Computed values

* ScRh₆Sb₄ (space group P-6m2, #187): r2SCAN meta-GGA unscreened plasma energy of the conduction electrons 2.46 eV, lowest principal unscreened plasma frequency 2.38 eV, position of the lowest plasmon resonance 19.57 eV, absorptance averaged over the solar spectrum in the opaque limit 49 %, T_lum (film thickness 10 nm) 23 %, width of the photon-energy range with hyperbolic dispersion 0.00 eV
* Ba₅(PO₄)₃Br (space group P6₃/m, #176): r2SCAN meta-GGA mean net atomic charge of Ba from Bader analysis 1.66 e, mean net atomic charge of P from Bader analysis 3.85 e, mean net atomic charge of O from Bader analysis -1.59 e, mean net atomic charge of Br from Bader analysis -0.77 e
* C₄H₂Cl₂N₄O₃ (space group P2₁/c, #14): r²SCAN+rVV10 shifted to the HSE06 gap RI at 589 nm (almost normal to the bc plane) 1.64, b-axis refractive index at 589 nm 1.87, n (λ = 589 nm, E at 9° to c) 2.01
* Pd₂Au₈In (space group C2/m, #12): r2SCAN meta-GGA ε_2 at 0.5 eV excluding the intraband (Drude) term 47, ε_2 at 0.75 eV excluding the intraband (Drude) term 19, ε_2 at 1 eV excluding the intraband (Drude) term 11, ε_2 at 1.25 eV excluding the intraband (Drude) term 9.5, ε_2 at 1.5 eV excluding the intraband (Drude) term 11, ε_2 at 2 eV excluding the intraband (Drude) term 12
* Mg3Rh2In (space group Cmmm): r2SCAN meta-GGA reflectivity for light of wavelength 450 nm 40 %, reflectivity for light of wavelength 550 nm 50 %, reflectivity for light of wavelength 633 nm 54 %, reflectivity for light of wavelength 650 nm 54 %
* SrPd₃Bi₂ (space group C2/m, #12): r2SCAN meta-GGA strontium electric field gradient (V_zz) -3.35 ×10²¹ V/m², Sr quadrupolar asymmetry parameter η_Q 0.80, Sr quadrupolar coupling constant C_Q (absolute value) 24.7 MHz, max. NQR freq. (Sr) 3.89 MHz
* K₂VSe₃ (space group P-1, #2): r²SCAN+rVV10 shifted to the HSE06 gap n(589 nm) at 13° from the a axis 2.20, refractive index at 589 nm in a direction 35° from the b axis 2.46, n (λ = 589 nm, E at 28° to c) 2.75
* Ag₃ThBr₈ (space group R-3m, #166): HSE06 hybrid DFT maximum absolute local magnetic moment on Br (atomic-sphere integration) 0.18 μB, maximum absolute local magnetic moment on Ag (atomic-sphere integration) 0.12 μB
* SrSe₂ (space group C2/c, #15): r²SCAN+rVV10 electron band mass 0.22 m₀
* TiRhPdZn (space group I-4m2, #119): r2SCAN meta-GGA second-order elastic constant C11 253 GPa, second-order elastic constant C12 156 GPa, second-order elastic constant C13 163 GPa, second-order elastic constant C33 253 GPa, second-order elastic constant C44 98.4 GPa, second-order elastic constant C66 124 GPa
* FeSi-type OsSi (space group P2₁3, #198): r2SCAN meta-GGA G 88.1 GPa, elastic modulus 234 GPa, Poisson ratio 0.33, mass per unit volume 13.5 g/cm³, bulk modulus B 224 GPa, universal anisotropic index 3.9 [measured: density 13.704 g/cm³ (X-ray)]
* Mg₃InTe₄ (space group I-42m, #121): r²SCAN+rVV10 real dielectric function ε_1(633 nm) 6.9, optical dielectric constant (imaginary part, 633 nm) 1.9
* KBaMnCl₅ (space group C2/c, #15): r²SCAN+U+rVV10 N_V (300 K) 1.5e+20 per cm³, energy separation to the next valence band of the same spin 0.00 eV, absolute VBM↑–VBM↓ separation 0.47 eV
* HfZrMoCu (space group F-43m): r2SCAN meta-GGA ω_p 4.68 eV, Fermi-surface rms average of v_F 4.73 ×10⁵ m/s, ρλ 10.8 ×10⁻¹⁶ Ω m²
* Ca₃HfTa₃N₈ (space group R-3m, #166): r2SCAN meta-GGA ω_p 3.15 eV, Fermi-surface rms average of v_F 5.74 ×10⁵ m/s, ρλ 28.5 ×10⁻¹⁶ Ω m², lowest free-carrier plasma energy 2.89 eV, maximum plasma frequency 3.27 eV, electrical resistivity times electron mean free path (ρ·λ) for transport along the best axis 26.9 ×10⁻¹⁶ Ω m²
* RaSr₂(PO₄)₂ (space group R-3m, #166): r2SCAN meta-GGA electron band mass 0.48 m₀
* RbTlIn2I6 (space group R3): r²SCAN+rVV10 number of electrons in occupied 4p states per Rb atom 6.0, centroid of the occupied Rb 4p PDOS (E_VBM = 0) -11.01 eV, number of electrons in occupied 6s states per Tl atom 2.0, centroid of the occupied Tl 6s PDOS (E_VBM = 0) -4.82 eV, number of electrons in occupied 6p states per Tl atom 0.8, number of electrons in occupied 5s states per In atom 1.5
* CaGeSi (space group R-3m, #166): r2SCAN meta-GGA computed band gap E_g 0.00 eV
* Ac₆ZnSi₂S₁₄ (space group P3, #143): r²SCAN+rVV10 number of electrons in occupied 3p states per S atom 4.7, centroid of the occupied S 3p PDOS (E_VBM = 0) -1.98 eV
* BaFe4As12 (space group Im-3): r2SCAN meta-GGA E_form -0.26 eV/atom
* La4Ti3O12 (space group P-1): HSE06 hybrid DFT computed band gap E_g 4.86 eV [measured: La4Ti3O12 (R-3): band gap 3.9 eV (powder, diffuse reflectance)]
* Ni₃Zn₂Al (space group P4/mmm, #123): r2SCAN meta-GGA Al quadrupolar coupling constant C_Q (absolute value) 0.397 MHz, max. NQR freq. (Al) 0.119 MHz
* La₂SnTe₄ (space group C2/m, #12): r²SCAN+rVV10 E_form -1.30 eV/atom
* MnNpBr6 (space group R-3): r²SCAN+U E_form -1.45 eV/atom
* Cs2Pd2NpTe4 (space group C2/m): r²SCAN+rVV10 local magnetic moment on Pd -0.13 μB, local magnetic moment on Np 3.53 μB
* La₂Pd₃ZnGe₄ (space group P-4m2, #115): r2SCAN meta-GGA abs. cross section per particle volume (small sphere in water, 400–700 nm) 18 μm²/μm³, abs. cross section per particle volume (small sphere in water, 700–1350 nm) 7.9 μm²/μm³
* RbNiPdF6 (space group C2): r²SCAN+U E_VBM − E_VBM(opposite spin) 0.88 eV, opposite-spin conduction band edge above the CBM 0.52 eV
* Li₃CuH₄ (space group Pmn2₁, #31): r2SCAN meta-GGA energy above the ground-state hull 3 meV/atom, atomization energy per atom 2.59 eV/atom, mass per unit volume 2.03 g/cm³
* pyrochlore Hg₂Ta₂O₇: r2SCAN meta-GGA K/μ 2.15, longitudinal wave velocity 5.33 km/s, shear sound velocity 2.86 km/s, average elastic wave velocity v_m 3.19 km/s, Debye temperature T_D 403 K, minimum lattice contribution to the thermal conductivity 1.1 W m⁻¹ K⁻¹
* Ti₅Sn₂As₂ (space group Cmce, #64): r2SCAN meta-GGA unscreened plasma energy of the conduction electrons 1.76 eV, lowest principal unscreened plasma frequency 1.69 eV, position of the lowest plasmon resonance 17.85 eV, absorptance averaged over the solar spectrum in the opaque limit 47 %, T_lum (film thickness 10 nm) 29 %, width of the photon-energy range with hyperbolic dispersion 0.00 eV
* Li3GaH6 (space group P21/c): r2SCAN meta-GGA density-of-states mass of conduction electrons 0.55 m₀, effective density of states at the conduction band edge at 300 K 1e+19 per cm³, energy separation to the next conduction band 1.43 eV, m_h* 2.1 m₀, DOS effective mass m*_DOS (holes) 4.2 m₀, N_V (300 K) 2.2e+20 per cm³
* PdPt₂B (space group Imma, #74): r2SCAN meta-GGA real dielectric function ε_1(633 nm) -4.1, optical dielectric constant (imaginary part, 633 nm) 20